Calculated properties

GaAl6P7 in R3m
functional: DFT-PBEsol
conduction-band effective mass: 0.33 m_0

InGaSe2, sheet, +1.5% biaxial strain in its plane
functional: DFT (r2SCAN)
remark: doubtful
conduction band minimum below the vacuum level: 4.54 eV

GaSn in R-3m
functional: DFT-PBE
density of states N(E) averaged over approximately EF ± 0.2 eV: 0.472 states/eV per atom
mean Fermi velocity ⟨vF⟩: 13.03 10⁵ m/s
total-energy difference E − E_Imm2: 8.08 meV atom⁻¹

Ca3TiCAs2 in P-6m2, under 1 GPa
functional: DFT-PBEsol
remark: not the ground state
density of states N(E) averaged over approximately EF ± 0.2 eV: 0.571 states/eV per atom
spin polarisation of the electronic states near the Fermi level: 11.30 %
maximum atom-resolved spin moment: 0.893 Bohr magnetons

Al6As5Sb in P3m1, +1% biaxial strain parallel to (0001)
functional: DFT-PBE
computed lowest direct band-gap energy E_dir: 0.620 eV

Ba2LaIrO6 in R-3
functional: DFT-PBE
lattice parameter along the a axis: 6.135 Å
c-axis length: 14.82 Å
volumetric mass density: 7.237 g/cm3
average nearest-neighbor distance ⟨dNN⟩: 2.193 Å
shortest O–neighbor distance in the first coordination shell: 1.987 Å
longest O–neighbour distance in the first coordination sphere: 1.987 Å

CoNiIn in P3m1
functional: DFT-PBEsol
lattice parameter along the a axis: 4.203 Å
c-axis length: 5.204 Å
volumetric mass density: 9.696 g/cm3
average nearest-neighbor distance ⟨dNN⟩: 2.532 Å

Ba3ZrTi2O9 in Cmm2, -0.8% biaxial strain parallel to (100)
functional: DFT-PBEsol
remark: doubtful
hole effective mass (harmonic mean over directions): 1.159 m_0

Mg2SnSiN4 in I-4, +3% biaxial (100) strain at constant perpendicular cell length
functional: DFT (LDA)
remark: doubtful
hole effective mass (harmonic mean over directions): 1.073 m_0

Li2TaNbO6 in R3, -2.25% axial strain along [0001] at fixed cross-section
functional: DFT-PBEsol
elastic strain energy: 4.746 meV atom⁻¹
σ_uniaxial (tensile > 0): -5.953 GPa

InAl3O6 in R3, +2.4% biaxial (0001) strain at constant perpendicular cell length
functional: DFT-PBE
computed electronic band gap: 3.29 eV

NaYBi6 in P4/mmm, -3% biaxial strain parallel to (001)
functional: DFT-PBE
density of states N(E) averaged over approximately EF ± 0.2 eV: 0.494 states/eV per atom

Fe2PtNi in Pmmm
functional: DFT (r2SCAN)
net magnetic moment μ: 1.74 μ_B/atom

Sr2ScNbO6 in Pmm2, lattice fixed to that of Ba2ScNbO6
functional: DFT-PBEsol
computed lowest direct band-gap energy E_dir: 1.820 eV

ZnIn2S4 in Fd-3m, under uniaxial strain of -0.8% in the [111] direction
functional: PET-OMAD-S (machine-learned potential)
volume: 21.1 A^3/atom
expt.: unstrained ZnIn2S4 (Fd-3m): volume = 21.21 Å³/atom (diffraction)

Cu3Ni5 in I4/mmm
functional: DFT-PBEsol
density of states N(E) averaged over approximately EF ± 0.2 eV: 1.300 states/eV per atom
spin polarisation of the electronic states near the Fermi level: -54.21 %
maximum atom-resolved spin moment: 0.434 Bohr magnetons

Ru2Ir in C2/c
functional: DFT-PBE
remark: doubtful: it includes the strain energy of another functional's geometry
E_f: -0.02 eV atom⁻¹

antifluorite Li2Te
functional: RPBE
conduction-band effective mass: 0.37 m_0

γ-Ge3N4 in Fd-3m
functional: HSE06@PBE
computed lowest direct band-gap energy E_dir: 3.371 eV

HfWSi4 in Cmmm
functional: DFT (r2SCAN)
density of states N(E) averaged over approximately EF ± 0.2 eV: 0.299 states/eV per atom

SiGe in P-6m2
functional: DFT (LDA)
computed electronic band gap: 0.33 eV
expt.: Si0.5Ge0.5 (alloy, amorphous): optical gap = 1.45 eV (film, hydrogenated a-Si,Ge:H, about 50 at.% Ge, glow discharge, Tauc plot)

ScInN2 in P3m1
functional: GW (G0W0 from PBE)
computed electronic band gap: 2.12 eV

CuPt-ordered Ga2PAs, -0.75% biaxial strain parallel to (11-20)
functional: PET-OMat-S (machine-learned potential)
remark: without LO-TO splitting
maximum zone-center phonon frequency (no LO-TO splitting): 342 cm^-1

Pd4Ni3 in R-3m, FM spin arrangement
functional: DFT (r2SCAN)
remark: doubtful: it includes the strain energy of another functional's geometry
E_f: 0.03 eV atom⁻¹